formula  symmetry  system  method  remark  electron affinity (EA) [eV]  expt.
wurtzite CdS  P63mc  (11-20) surface, 8.3 Å film  PBE0@PBE  -  3.63  CdS (P63mc): electron affinity = 4.8 eV (single crystal, photoemission)
1T-hafnium diselenide  No. 164  sheet, 2-layer  LDA  -  5.31  -
1T-tin diselenide  No. 164  sheet, 4-layer  PBE+D3(BJ)  -  5.29  SnSe2 (P-3m1): electron affinity = 5.18 eV (n-type)
iron diselenide  No. 205  (001) surface, 11.4 Å thick  PBE  doubtful  4.29  -
indium monosulfide  No. 194  sheet, 1L  PBEsol  -  4.58  -
A-type scandia  -  (0001) surface, 5.5 Å thick  PBEsol  -  3.19  -
Sc₅AlN₆ (scandium aluminum nitride)  No. 12  (100) surface, 20.1 Å thick  PBE  -  3.26  -
M'-YTaO4  P2/c  (010) surface, 16.3 Å film  LDA  -  3.75  -
NaAgO₂ (sodium silver oxide)  No. 12  (100) surface, 8.4 Å thick  PBEsol+D3(BJ)  -  4.88  -
NaAlSSe  No. 160  (112̄0) surface, 5.4 Å thick  LDA  -  3.18  -
lead(II) bromide  No. 164  sheet, 3-layer  r2SCAN  -  4.18  -
wurtzite magnesium oxide  -  (112̄0) surface, 5.0 Å thick  PBEsol  -  2.63  MgO (Fm-3m): electron affinity = 1 eV
HgZnSeTe  No. 156  (112̄0) surface, 6.4 Å thick  PBEsol  -  3.91  -
CdI2-type magnesium iodide  -  sheet, 4-layer  r²SCAN+D3(BJ)  -  2.50  -
Si3H  P-3m1  sheet, 2 layers  HSE06@PBE  -  3.46  -
ordered Hf₀.₅Zr₀.₅O₂  No. 59  (010) surface, 3.6 Å thick  PBEsol  -  2.52  -
InGaAsSb  No. 156  (112̄0) surface, 8.7 Å thick  PBE  -  3.93  -
Ga₃PAs₂  No. 44  (010) surface, 11.8 Å thick  RPBE+D3  -  3.80  -
PbSnSe2  P4/nmm  (100) surface, 4.3 Å film  SCAN  -  3.43  -
BiSb₃Te₆  No. 8  sheet, 1L  PBE+D3(BJ)  -  4.20  -
β-Si3N4  P63/m  (0001) surface, 5.8 Å film  RPBE  -  3.67  Si3N4 (amorphous): electron affinity = 2.1 eV
diamond cubic silicon  No. 227  (111) surface, film thickness: 12.6 Å, termination: H  HSE06@PBE  -  3.50  -
rock salt lead selenide  -  (110) surface, 13.2 Å thick  PBE  -  3.74  PbSe (Fm-3m): electron affinity = 4.2 eV
ordered Ge₀.₅Si₀.₅O₂  No. 4  (001) surface, 7.0 Å thick  HSE06@PBE  -  4.81  -